First-principles data

formula & symmetry & case & method & remark & result & measured \\
\hline
GeC (germanium carbide) & I-4m2, tetragonal & - & GFN1-xTB (tight binding) & - & density of states within about 0.2 eV of the Fermi level 0.179 states/eV per atom & - \\
CdPbSeTe & Pmm2 & - & PBE+D3(BJ) & - & energy of formation -0.28 eV per atom & - \\
AuCuSn8 & C222, orthorhombic & ε_biax = +0.5% in the (001) plane & PBE & - & lattice constant a 6.680 Å; lattice constant b 11.76 Å; lattice constant c 6.501 Å; density 7.868 g/cm³; mean distance to the nearest neighbour 2.824 Å; shortest distance from Au to its first shell of neighbours 2.908 Å & - \\
PbGeCTe & - & free-standing 2D crystal, -2% in-plane biaxial strain & LDA & doubtful & density of states within about 0.2 eV of the Fermi level 0.199 states/eV per atom & - \\
InAl2NAs2 & I-4m2, tetragonal & - & PET-OMat-S (machine-learned potential) & - & elastic constant C44 41.95 GPa & - \\
PbSnSSe & P4/mmm, tetragonal & uniaxial strain ε = +1% along [110] & PBE & - & lowest optical phonon at the zone centre (negative if imaginary) -105.6 cm⁻¹ & - \\
Ni2AuAg & C2/m, monoclinic & magnetic ordering: ferromagnetic & PBEsol & - & calculated band gap 0.00 eV & - \\
Cu6ZnGe & P-6m2 & +0.8% biaxial strain in the (0001) plane & PBEsol & - & lattice constant a 5.199 Å; lattice constant c 4.167 Å; density 8.841 g/cm³; mean distance to the nearest neighbour 2.564 Å; shortest distance from Ge to its first shell of neighbours 2.578 Å; longest distance from Ge to its first shell of neighbours 2.599 Å & - \\
Cu3In5Sn3Sb & Amm2, orthorhombic & uniaxial strain ε = +0.8% along [010] & revPBE+D3(BJ) & - & volume 23.4 Å³ per atom & - \\
Zn3InGaO6 & R3m, rhombohedral & uniaxial strain ε = -1.5% along [0001] & PBE+D3(BJ) & - & mean electron mass 0.17 electron masses & unstrained Zn3InGaO6 (R-3m): electron mass = 0.2 m_e (Seebeck coefficient against carrier density) \\
Cu2Cr2PAs & P4mm & +5.4% shear strain between [110] and [001] & rev-vdW-DF2 & - & net moment 0.03 μB per atom & - \\
InAl3PSbAs2 & Amm2 & - & PET-OMat-S (machine-learned potential) & - & shear modulus (Hill average) 31.22 GPa; Young's modulus (Hill average) 79.14 GPa & - \\
LiGa2 & P6/mmm, hexagonal & - & PBEsol & without LO-TO splitting & top optical phonon 264 cm⁻¹ & - \\
cinnabar mercuric telluride & - & P = 4 GPa & PBEsol & - & change in volume -9.997 % & - \\
Mn2PI & P3m1, trigonal & - & PBE & not the ground state & density of states within about 0.2 eV of the Fermi level 0.826 states/eV per atom; mean Fermi velocity 2.301 10⁵ m/s; spin polarisation near the Fermi level -39.04 %; largest spin moment on one atom 3.821 μB & - \\
ZrNb7N8 & C2/m & +2% biaxial strain in the (010) plane, other dimensions held & PBE & - & density of states within about 0.4 eV of the Fermi level 0.396 states/eV per atom; energy relative to the unstrained cell 16.50 meV/atom; mean in-plane stress, positive in tension 11.68 GPa & - \\